DFT results

At the r2SCAN level, Al3TaN4 [P63mc, hexagonal] shows a volume per atom of 10.5 Å³ per atom. According to r2SCAN, LiHf4Ta14Re16Bi4 [P4/mmm, tetragonal] has a volume per atom of 18.3 Å³ per atom. At the r2SCANh level, BiRhSn6Ge16O48 [P1] shows a volume per atom of 13.1 Å³ per atom. According to r2SCAN, Ba3Tl2P4 [C2/c, monoclinic] has a volume per atom of 31.1 Å³ per atom. As measured, MoTe2 (P63/mmc) has a volume of 24.96 Å³/atom (diffraction). At the r2SCAN+D4 level, MoTe2 [P-62c, hexagonal] shows a volume per atom of 27.2 Å³ per atom. At the r2SCAN level, Sr3GeS [Pnma, orthorhombic] shows a volume per atom of 33.5 Å³ per atom. In the lab, GeS (Pnma) shows a volume of 20.54 Å³/atom (diffraction). According to HSE06+D3, alpha-GeS has a volume per atom of 21.2 Å³ per atom. Measurements on NiSn (P63/mmc) find a volume of 18.18 Å³/atom (diffraction). According to r2SCAN, NiSn [P6/mmm, hexagonal] has a volume per atom of 17.0 Å³ per atom. At the r2SCAN+rVV10 level, Zr(BH4)2F2 [Fmm2, orthorhombic] shows a volume per atom of 9.4 Å³ per atom. According to r2SCAN, Mg2VB4 [R-3m, rhombohedral] has a volume per atom of 10.4 Å³ per atom. At the r2SCAN level, LuZr2As3 [R-3m, rhombohedral] shows a volume per atom of 21.2 Å³ per atom. At the r2SCAN level, Zr2Au3Al4 [Cmce] shows a volume per atom of 17.6 Å³ per atom. According to r2SCAN, Co2O3 [Fddd] has a volume per atom of 9.2 Å³ per atom. At the r2SCAN+rVV10 level, TlGa2(BO3)3 [C2/c, monoclinic] shows a volume per atom of 9.4 Å³ per atom. At the r2SCAN level, Cu2MgSiSe3S [Cm] shows a volume per atom of 21.0 Å³ per atom. In experiments on Cs2AgNbS4 (Fddd), the volume is 32.21 Å³/atom (diffraction). According to r2SCAN+rVV10, Cs2AgNbS4 [Fddd, orthorhombic] has a volume per atom of 31.7 Å³ per atom. At the r2SCAN level, Na3VO4 [P-1, triclinic] shows a volume per atom of 13.2 Å³ per atom. At the r2SCAN level, BaTb2O4 [C2/m, monoclinic] (no spin) shows a volume per atom of 16.0 Å³ per atom. At the r2SCAN level, Zr2Ni2H5 [Amm2] shows a volume per atom of 8.6 Å³ per atom. According to r2SCAN+rVV10, Pb4Ru4O13 [F-43m] has a volume per atom of 12.8 Å³ per atom. According to r2SCAN, NaLi2In4Rh5F30 [P-3, trigonal] has a volume per atom of 12.5 Å³ per atom. At the HSE06 level, TlAg3MgTiO6 [P-6c2, hexagonal] shows a volume per atom of 13.7 Å³ per atom. According to HSE06, Ac2AlVO6 [Fm-3m, cubic] has a volume per atom of 11.9 Å³ per atom. At the r2SCAN level, NaTcO3 [P21/m, monoclinic] shows a volume per atom of 10.8 Å³ per atom. In the lab, AlAs (F-43m) shows a volume of 22.67 Å³/atom (diffraction). According to r2SCANh, zincblende AlAs [F-43m, cubic] has a volume per atom of 22.8 Å³ per atom. At the r2SCAN level, Ni4N [Pm-3m, cubic] shows a volume per atom of 10.1 Å³ per atom. At the r2SCAN+rVV10 level, BaYB12 [P4/mmm, tetragonal] shows a volume per atom of 10.3 Å³ per atom. According to HSE06, LiCu7Mo3O16(ClO4) [P1, triclinic] has a volume per atom of 13.5 Å³ per atom. When Bi4Ge3O12 (I-43d) is measured, the volume is 15.34 Å³/atom (diffraction). At the r2SCAN level, eulytite-type Bi4Ge3O12 shows a volume per atom of 15.4 Å³ per atom. According to r2SCAN+rVV10, Li7Ag2As3 [P63/mcm] has a volume per atom of 16.4 Å³ per atom. According to r2SCAN+rVV10, Zn2Ge3As2Te [P-4m2, tetragonal] has a volume per atom of 23.8 Å³ per atom. In the lab, Ca2Sb2O7 (Fd-3m) shows a volume of 12.27 Å³/atom (diffraction). At the HSE06 level, Ca2Sb2O7 [Imma, orthorhombic] shows a volume per atom of 12.7 Å³ per atom.